DFT results

At the r²SCAN level, Bi<sub>3</sub>Sb<sub>2</sub>Se (Immm) shows a Debye temperature from elastic constants of 142.7 K.
According to PET-OMAD-S (machine-learned potential), InGa3Al2N6 (C222) has a Debye temperature from elastic constants of 590.1 K.
According to r²SCAN, AlBa (P-1) has a Debye temperature from elastic constants of 190.5 K.
At the PET-OMat-S (machine-learned potential) level, InPt<sub>2</sub>Cr (P4/mmm) shows a Debye temperature from elastic constants of 277.2 K.
At the HSE level, V<sub>2</sub>CaSrO<sub>7</sub> (C2) shows a Debye temperature from elastic constants of 396.9 K.
At the r²SCAN level, MnCa<sub>2</sub>S<sub>3</sub> (P-3m1) (at the lattice parameters of Ca<sub>2</sub>MgS<sub>3</sub>) shows a Debye temperature from elastic constants of 433.6 K.
According to r²SCAN, CdAg<sub>2</sub>SiSe<sub>3</sub>Te (Cm) (at 0.5 gigapascals) has a Debye temperature from elastic constants of 178.9 K.
According to GGA-PBEsol, Co<sub>3</sub>ZrGe<sub>2</sub>Si<sub>2</sub> (Pm) has a Debye temperature from elastic constants of 377.2 K.
According to GGA-PBEsol, ordered Cs<sub>0.5</sub>Rb<sub>0.5</sub>BaP (P-4m2) has a Debye temperature from elastic constants of 135.8 K.
According to r²SCAN, stannite CdCu<sub>2</sub>SiTe<sub>4</sub> has a Debye temperature from elastic constants of 224.3 K.
At the HSE level, Mo<sub>5</sub>Ti (Cmmm) shows a Debye temperature from elastic constants of 475.7 K.
According to HSE, VTiB<sub>6</sub> (Cm) has a Debye temperature from elastic constants of 1276 K.
According to BEEF-vdW, ZrMgN<sub>2</sub> (I4<sub>1</sub>/amd) has a Debye temperature from elastic constants of 734.6 K.
According to GGA-PBEsol, Heusler TiCo2Al (Fm-3m) has a Debye temperature from elastic constants of 569.4 K.
At the GGA-PBEsol level, AlHg<sub>2</sub>CsTe<sub>4</sub> (I222) shows a Debye temperature from elastic constants of 111.4 K.
According to r²SCAN, AgLaCaSSe<sub>2</sub> (Cmcm) has a Debye temperature from elastic constants of 198.9 K.
According to GGA-PBEsol, ordered Cs<sub>0.5</sub>Rb<sub>0.5</sub>MgSb<sub>0.75</sub>As<sub>0.25</sub> (I4mm) has a Debye temperature from elastic constants of 183.6 K.
At the PET-OMat-S (machine-learned potential) level, ZrMoSi (P-62m) shows a Debye temperature from elastic constants of 452.0 K.
At the GGA-PBEsol level, V<sub>3</sub>Ta<sub>5</sub>N<sub>6</sub> (C2/m) shows a Debye temperature from elastic constants of 545.6 K.
According to HSE, Ni<sub>2</sub>Pd<sub>3</sub>RuSi<sub>3</sub> (Amm2) has a Debye temperature from elastic constants of 365.2 K.
According to r²SCAN, ordered In<sub>0.25</sub>Al<sub>0.75</sub>P<sub>0.75</sub>As<sub>0.25</sub> (P3m1) has a Debye temperature from elastic constants of 424.1 K.
When AgSrAs (P63/mmc) is measured, the Debye temperature is 220 K (single crystal, calorimetric, low-temperature Cp/T fit with T^3 and T^5 terms). According to GGA-PBEsol, AgSrAs (P-6m2) has a Debye temperature from elastic constants of 256.1 K.
According to GGA-PBEsol, ZrTi2Nb6 (C2/m) has a Debye temperature from elastic constants of 234.7 K.
At the PET-OMat-S (machine-learned potential) level, GaZnLa (Imma) shows a Debye temperature from elastic constants of 248.1 K.